First-principles data

crystal	symmetry	system	method	remark	result	observed
cubic Ag2Cu3Se4	P-43m, No. 215	+0.8% biaxial strain in the (001) plane	LDA	-	calculated energy band gap 0.0 eV	-
TaWSe8	P422	-	PET-OMat-S (machine-learned potential)	-	stiffness matrix element C11 43.76 GPa; stiffness matrix element C12 56.49 GPa; stiffness matrix element C13 19.77 GPa; stiffness matrix element C33 129.9 GPa; stiffness matrix element C44 20.30 GPa	-
monoclinic Cd4SSeTe2	Pm, No. 6	-	LDA	-	calculated energy band gap 0.5 eV	-
In2GaAlO6	R3	+2% uniaxial strain along [0001], other dimensions held	GGA-PBEsol	-	conduction-band effective mass 0.22 mₑ	-
rhombohedral ordered Mg0.2Zn0.8S	R3m, No. 160	-	PBE+D3(BJ)	-	calculated energy band gap 2.1 eV	-
Mg5S4Se	Imm2	-	GGA-PBEsol	-	formation enthalpy -1.4 eV per atom	-
trigonal NbCo2Cu	P3m1, No. 156	-	MACE-MPA-0 (machine-learned potential)	-	stiffness matrix element C44 45.13 GPa; Poisson's ratio (Voigt–Reuss–Hill average) 0.363; polycrystalline longitudinal elastic wave velocity vl 4.800 km s⁻¹; polycrystalline transverse sound velocity 2.223 km s⁻¹; Debye temperature from elastic constants 314.4 K	-
ScAl3O6	P-3m1	-3% biaxial strain in the (0001) plane	rigid-ion Morse (force field)	-	energy relative to the unstrained structure 24.54 meV atom⁻¹; average in-plane normal stress (+ tensile, − compressive) -14.55 GPa	-
trigonal Ga2AlN3	P3m1, No. 156	-	LDA	without LO-TO splitting	highest Γ-point phonon frequency 763 1/cm	-
β-PbO2	P42/mnm, No. 136	-	PET-OMat-S (machine-learned potential)	-	average volume per atom 15 Å3/atom	volume = 13.88 Å³/atom (diffraction)
monoclinic ordered Sn0.5Ge0.5F4	C2/m, No. 12	-	PBE+D3(BJ)	-	conduction-band effective mass 0.65 mₑ	-
CoGe2	Cmce	-	GGA-PBEsol	-	average volume per atom 14 Å3/atom	-
monoclinic Cu6Al5	C2/c, No. 15	+3% biaxial strain in the (001) plane, other dimensions held	LDA	-	electronic DOS in a window of about ±0.4 eV centered on the Fermi energy 0.347 states/eV per atom	-
orthorhombic ScGa2N3	Imm2, No. 44	-	HSE	-	calculated Eg^dir 3.836 eV	-
tetragonal BaAl2HfO6	P4/mmm, No. 123	-	GGA-PBEsol	without LO-TO splitting	highest Γ-point phonon frequency 866 1/cm	-
tetragonal Al2NP	P-4m2, No. 115	-	LDA	-	Debye temperature from elastic constants 632.3 K	-
monoclinic ordered InP0.625As0.375	Pm, No. 6	-	GGA-PBE	-	lattice constant a 6.996 Å; lattice parameter b 8.532 Å; cell parameter along the c axis 7.386 Å; density ρ 4.890 g/cm³; ⟨dNN⟩ 2.596 Å; lattice angle β of the conventional cell 90.01 deg	-
hexagonal HfMn6Sn6	P6/mmm, No. 191	+1.5% biaxial strain in the (0001) plane	GGA-PBE	-	electronic DOS in a window of about ±0.4 eV centered on the Fermi energy 0.582 states/eV per atom; spin polarization P close to the Fermi level -4.43 %; largest atomic spin magnetic moment 2.387 μB; energy relative to the unstrained structure 6.096 meV atom⁻¹; average in-plane normal stress (+ tensile, − compressive) 3.789 GPa	unstrained HfMn6Sn6 (P6/mmm): ordered moment = 2.18 μB (powder, for Mn, 2 K, neutron diffraction)
hexagonal ordered Ta0.5Nb0.5C	P-6m2, No. 187	-	GGA-PBEsol	without LO-TO splitting	highest Γ-point phonon frequency 697 1/cm	-
cubic IrMnCoSi	F-43m, No. 216	-	GGA-PBEsol	-	density ρ 11.43 g/cm³; ⟨dNN⟩ 2.508 Å; lattice constant a 5.792 Å; average Ir-site bond length (8 nearest neighbors) 2.508 Å	-
rhombohedral MoIr	R-3m, No. 166	-	r²SCAN	-	electronic DOS in a window of about ±0.2 eV centered on the Fermi energy 0.758 states/eV per atom; Fermi velocity averaged over the Fermi surface 6.623 10⁵ m/s; E − E(P-3m1) -233.2 meV atom⁻¹	-
monoclinic MnTa2W2Cr	C2/m, No. 12	-	GGA-PBEsol	-	density ρ 15.38 g/cm³; ⟨dNN⟩ 2.631 Å; lattice constant a 8.590 Å; lattice parameter b 5.146 Å; cell parameter along the c axis 5.011 Å; lattice angle β of the conventional cell 125.3 deg	-
cubic BaSrTi2O6	Fm-3m, No. 225	-0.75% biaxial strain in the (001) plane	r²SCAN	-	average volume per atom 12 Å3/atom	-
Zr2TiVSi4	Pmm2	-	r²SCAN	-	maximum distance from V to its first-shell neighbors 2.545 Å	-
Mg2Sn3O5	I-4m2	-	SCAN	doubtful: it includes the strain energy of another functional's geometry	formation enthalpy -1.8 eV per atom	-
rock-salt TlBr	Fm-3m	-	HSE06@PBE	-	calculated Eg^dir 2.947 eV	TlBr (CsCl structure, Pm-3m): smallest direct gap = 3.02 eV (4.2 K, X6+ to X6-)
rhombohedral Fe2O3	R-3c, No. 167	-4.5% biaxial strain in the (0001) plane	GGA-PBEsol	doubtful	energy relative to the unstrained structure 37.18 meV atom⁻¹	-
V2TaNbO8	C2/m	-1.5% uniaxial strain along [100]	MACE-MPA-0 (machine-learned potential)	-	energy relative to the unstrained structure 0.951 meV atom⁻¹; σ_uniaxial (tensile > 0) -1.707 GPa	-
cubic Zr3Sn	Fm-3m, No. 225	+1.5% uniaxial strain along [111]	GGA-PBE	-	electronic DOS in a window of about ±0.2 eV centered on the Fermi energy 1.470 states/eV per atom; Fermi velocity averaged over the Fermi surface 2.210 10⁵ m/s; energy relative to the unstrained structure 1.838 meV atom⁻¹; σ_uniaxial (tensile > 0) 1.711 GPa	-
monoclinic GaAl6P7	Cm, No. 8	-	MACE-MPA-0+D3(BJ) (machine-learned potential)	-	Debye temperature from elastic constants 494.8 K	-
hexagonal LaIr3Si2	P6/mmm, No. 191	-	vdW-DF	-	formation enthalpy -0.9 eV per atom	-
trigonal VSn2S6	P-3m1, No. 164	-	PBE+D3(BJ)	-	magnetic moment 0.1 μ_B/atom	-